DFT results

Na2PbF6 (P-31m) | r2SCAN+rVV10 | calculated band-gap energy 4.19 eV
ZnTe co-doped with 10^20.7 cm⁻³ Cu and 10^20.5 cm⁻³ In and grown at 1000 °C with an anion share of 1 | r2SCAN | log₁₀ of the free-hole density n_h in cm⁻³ 20.29 | log10 of the compensating charge density in cm⁻³ 20.04 | log10 of the solid solubility limit in atoms/cm³ 20.88 | dopant supersaturation -0.164 eV
gadolinium yttrium oxide (Gd₃YO₆) (R-3, rhombohedral) | r2SCAN | calculated band-gap energy 4.35 eV
Sr3H2(BH4)2F2 (P-1) | r2SCAN | magnetic moment per atom 0.00 μB/atom
HgIn2Se4 (I-42m) | LAK | band gap calculated with the LAK functional 1.21 eV [measured: HgIn2Se4 (I-4): band gap = 1.45 eV]
NbSe₂Cl₂ (C2/m, monoclinic) | r2SCAN | formation energy from the elements -1.13 eV atom⁻¹
lanthanum rhodium boride (LaRh₄B₄) (P4₂/n, tetragonal), H in an interstitial position (Hᵢ) | r2SCAN | H binding energy (one added atom) -0.59 eV | relaxation volume Ω_rel of an interstitial hydrogen atom 2.6 Å3 | ΔM_tot of the cell on adding one H atom 0.00 μB
Sc₃Si₅ on silicon doped at 2.5 × 10²⁰ cm⁻³ with gallium occupying 1/3 of the sites in plane 1 | LDA | Φ_Bn 0.221 eV | work of separation W_sep 2.96 J/m² | Fermi-level depth (in the slab's own bands) 0.00 eV | base-10 logarithm of the contact resistivity to p-type material -8.81 Ω cm²
strontium palladium chloride (SrPdCl₄) (I4/mcm, tetragonal), Na incorporated on the Sr sublattice (NaSr) | r2SCAN, against HSE06's band edges | position of the defect's donor level below E_CBM 2.52 eV | dopant acceptor ionisation energy (E_a − E_v) 0.66 eV | depth of the deepest CTL from the closest band edge 0.66 eV
HfSc₂O₄I₂ (P-3m1, trigonal) | r2SCAN | r2SCAN electronic dielectric constant 5.22
crystal of CuScO₂ with magnesium doping of 10^18 per cm³, thermally annealed at 510 °C following 510 °C growth at anion share 0.53 and copper share 1 under hydrogen at 10^−1.5 bar | HSE06 defect energies in mass-action equilibrium (remark: hydrogen from H2 or its compound with the anion, whichever gives it the lower chemical potential; in holes, at the solubility limit) | log10 of the maximum achievable doping in cm⁻³ 17.53
neodymium tantalum sulfide (NdTa₃S₆) (P6₃22, hexagonal) | r2SCAN (remark: 4f levels left out) | calculated band-gap energy 0.54 eV
Cu₂O (dicopper oxide) (Pn-3m, cubic) | r2SCAN+rVV10 | calculated density 6.28 g cm⁻³ | energy relative to competing phases 39 meV per atom | atomization energy per atom 4.19 eV atom⁻¹ [measured: density = 6.15 g/cm³ (cuprite, 298 K, calculated from X-ray cell), cohesive energy = 3.77 eV per atom (heats of formation)]
barium palladium antimonide (Ba₂PdSb) (Fm-3m, cubic), (311) surface plane, another cut | r2SCAN | surface formation energy 0.19 J/m²
calcium zirconium nitride (Ca₂Zr₅N₈) (C2/m, monoclinic) | r2SCAN | calculated band-gap energy 0.00 eV
silver hafnium chloride (Ag₂HfCl₆) (P-31m, trigonal) | PBEsol | magnetic moment per atom 0.00 μB/atom